DFT results

formula	symmetry	system	measured	theory	remark	result
PdAgCuBi	P3m1	on the lattice of PdAgCuIn	-	GGA-PBE	-	calculated band-gap energy 0.0 eV
WMoTe$_{4}$	P2$_{1}$/m	+1.6% biaxial strain in the (001) plane	-	r²SCAN	-	calculated band-gap energy 0.0 eV
Cu3Au-type AuAg$_{3}$	-	-	-	GGA-PBEsol	-	bulk modulus 133 GPa
Ag$_{3}$Cu$_{2}$NiSn$_{2}$	R3m	-	-	GGA-PBEsol	-	mean density of states in a window of roughly ±0.2 eV centred on E$_{F}$ 0.366 states/eV per atom
HfSiC2	P3m1	-	-	DFT-LDA	doubtful: it includes the strain energy of another functional's geometry	formation energy per atom 0.0 eV per atom
PtSnV$_{2}$Se$_{8}$	P3m1	-1% biaxial strain in the (0001) plane	-	rev-vdW-DF2	-	atomic volume 22 Å3/atom
rock-salt tin monosulfide	-	-	SnS (orthorhombic layered, Pnma): band gap 1.15 eV (80 K, optical absorption)	WC	-	calculated band-gap energy 0.0 eV
ScAg2	I4/mmm	+1.5% uniaxial strain along [110]	-	r2SCAN+rVV10	-	mean density of states in a window of roughly ±0.2 eV centred on E$_{F}$ 0.388 states/eV per atom
ZrNb$_{2}$PdSi$_{4}$	Pm	-	-	PET-OMAD-S (machine-learned potential)	-	formation energy per atom -0.6 eV per atom
MgCd$_{4}$O$_{5}$	R3m	-	-	r²SCAN	-	harmonic average of the effective mass of holes over crystal directions 0.343 m₀
SnGeSi$_{6}$O$_{16}$	C2	-2% biaxial strain in the (010) plane	-	GGA-PBEsol	-	atomic volume 15 Å3/atom
BaCaOSe	P4/mmm	at 3 GPa	-	DFT-LDA	doubtful	harmonic average of the effective mass of holes over crystal directions 1.025 m₀
Rh$_{2}$Ni	P-3m1	-	-	GGA-PBEsol	-	bulk modulus 267 GPa
gallium nitride (GaN)	P6$_{3}$/mmc	at 10 GPa	-	GGA-PBEsol	-	elastic tensor component C$_{33}$ 237.0 GPa; elastic tensor component C$_{44}$ 116.9 GPa
Sn$_{4}$Se$_{3}$Te	Pm	-	-	rev-vdW-DF2	-	formation energy per atom -0.4 eV per atom
CdZn$_{3}$Te$_{4}$	P3m1	-	-	Stillinger-Weber (force field)	-	bulk modulus 50 GPa